{"compound": "monoclinic SnSi₇Ge₃C₅", "space_group": "Cm, #8", "method": "RPBE", "remark": "doubtful: it includes the strain energy of another functional's geometry", "ΔE_f [eV per atom]": 0.4}
{"compound": "tetragonal TiSiO₄", "space_group": "I4₁md, #109", "method": "GGA-PBE", "remark": "doubtful: it includes the strain energy of another functional's geometry", "ΔE_f [eV per atom]": -2.7}
{"compound": "orthorhombic MoWSi₄", "space_group": "Cmmm, #65", "method": "GGA-PBE", "remark": "doubtful: it includes the strain energy of another functional's geometry", "ΔE_f [eV per atom]": -0.4}
{"compound": "B20 PtAl", "space_group": "P2₁3, #198", "observed": "formation enthalpy = -47.95 kcal/mol (298 K)", "method": "r2SCAN meta-GGA", "remark": "doubtful: it includes the strain energy of another functional's geometry", "ΔE_f [eV per atom]": -1.1}
{"compound": "monoclinic WSeS", "space_group": "C2/m, #12", "system": "free-standing 2D crystal, 1 monolayer", "method": "r2SCAN+rVV10+SOC", "remark": "doubtful: it includes the strain energy of another functional's geometry", "ΔE_f [eV per atom]": -0.7}
{"compound": "orthorhombic Al₂NP", "space_group": "Pmn2₁, #31", "method": "DFT-LDA", "ΔE_f [eV per atom]": -0.9}
{"compound": "GeSb2S2Te2", "space_group": "R3m", "method": "GGA-PBEsol", "remark": "doubtful: it includes the strain energy of another functional's geometry", "ΔE_f [eV per atom]": -0.2}
{"compound": "trigonal KTlTiF₆", "space_group": "P3m1, #156", "method": "GGA-PBEsol", "ΔE_f [eV per atom]": -3.0}
{"compound": "rhombohedral PbTiCl₆", "space_group": "R3, #146", "method": "PET-MAD-S 1.6+D3(BJ) (machine-learned potential)", "ΔE_f [eV per atom]": -1.7}
{"compound": "monoclinic InGa₃PBiSb₂", "space_group": "Cm, #8", "method": "PET-OMAD-S (machine-learned potential)", "ΔE_f [eV per atom]": -0.1}
{"compound": "SnGeSb₄Se₈", "system": "free-standing 2D crystal", "method": "MACE-MPA-0 (machine-learned potential)", "ΔE_f [eV per atom]": -0.3}
{"compound": "C40 VSi₂", "space_group": "P6₄22, #181", "observed": "formation enthalpy = -125.52 kJ/mol (298 K)", "method": "PET-OMat-S (machine-learned potential)", "ΔE_f [eV per atom]": -0.5}
{"compound": "B2 ScRu", "observed": "formation enthalpy = -89 kJ/mol (give or take 0.023, by direct synthesis calorimetry)", "method": "SevenNet-l3i5 (machine-learned potential)", "ΔE_f [eV per atom]": -0.5}
{"compound": "ZB GaAs", "observed": "formation enthalpy = -74.1 kJ/mol (zincblende, 298.15 K)", "method": "PBE+D3(BJ)", "remark": "doubtful: it includes the strain energy of another functional's geometry", "ΔE_f [eV per atom]": -0.3}
{"compound": "monoclinic Pb₂CdHg₃Se₂Te₄", "space_group": "Cm, #8", "method": "r2SCAN meta-GGA", "ΔE_f [eV per atom]": -0.3}
{"compound": "cubic Ga₄PN₃", "space_group": "P4̄3m, #215", "method": "GGA-PBE", "ΔE_f [eV per atom]": -0.3}
{"compound": "cubic Rb₈Se₃S", "space_group": "Pm3̄m, #221", "method": "GGA-PBE", "ΔE_f [eV per atom]": -1.1}
{"compound": "trigonal ZrSeTe", "space_group": "P3m1, #156", "system": "free-standing 2D crystal, 1 monolayer", "method": "PBE+D3(BJ)", "ΔE_f [eV per atom]": -1.0}
{"compound": "orthorhombic IrPtGe₂", "space_group": "Pmn2₁, #31", "method": "rev-vdW-DF2", "remark": "doubtful: it includes the strain energy of another functional's geometry", "ΔE_f [eV per atom]": -0.3}
{"compound": "wulfenite (PbMoO4)", "space_group": "I41/a", "observed": "formation enthalpy = -1051.9 kJ/mol (wulfenite, 298.15 K)", "method": "WC", "remark": "doubtful: it includes the strain energy of another functional's geometry", "ΔE_f [eV per atom]": -1.8}
{"compound": "NaMg4LaBi4", "space_group": "P2/m", "method": "GGA-PBEsol", "ΔE_f [eV per atom]": -0.5}
{"compound": "pyrite-type FeTe₂", "observed": "FeTe2 (ε, Pnnm): formation enthalpy = -17.3 kcal/mol (298 K)", "method": "r2SCAN meta-GGA", "remark": "doubtful: it includes the strain energy of another functional's geometry", "ΔE_f [eV per atom]": 0.0}
{"compound": "Mg3Al2N4", "space_group": "C2/c", "method": "PBE+D3", "remark": "doubtful: it includes the strain energy of another functional's geometry", "ΔE_f [eV per atom]": -1.1}
{"compound": "orthorhombic Rb₂CdICl₃", "space_group": "Immm, #71", "method": "GGA-PBE", "ΔE_f [eV per atom]": -1.5}
{"compound": "orthorhombic IrCoPd₂As₂", "space_group": "Pmn2₁, #31", "method": "LAK", "remark": "doubtful: it includes the strain energy of another functional's geometry", "ΔE_f [eV per atom]": -0.2}
{"compound": "monoclinic HfSnSe₂S₂", "space_group": "Cm, #8", "method": "r2SCAN+D3(BJ)-ATM", "remark": "doubtful: it includes the strain energy of another functional's geometry", "ΔE_f [eV per atom]": -1.1}
{"compound": "AgPb", "space_group": "Pm-3m", "method": "PET-OMat-S (machine-learned potential)", "ΔE_f [eV per atom]": 0.1}
{"compound": "Ca3LaIn4", "space_group": "I-4m2", "method": "PET-OMat-S (machine-learned potential)", "ΔE_f [eV per atom]": -0.5}
{"compound": "monoclinic ScInGaAl₂N₅", "space_group": "Cm, #8", "method": "PET-OMat-S (machine-learned potential)", "ΔE_f [eV per atom]": -1.0}
{"compound": "Ti2Nb2CN3", "space_group": "I4/mmm", "method": "PET-OMAD-S (machine-learned potential)", "ΔE_f [eV per atom]": -1.4}
{"compound": "monoclinic MnCo₃Pt₂Ni₂", "space_group": "C2/m, #12", "method": "SevenNet-0 (machine-learned potential)", "ΔE_f [eV per atom]": -0.1}
{"compound": "trigonal Sc₂Ge₂Se₃S₂", "space_group": "P3̄m1, #164", "method": "DFT-LDA", "remark": "doubtful: it includes the strain energy of another functional's geometry", "ΔE_f [eV per atom]": -1.1}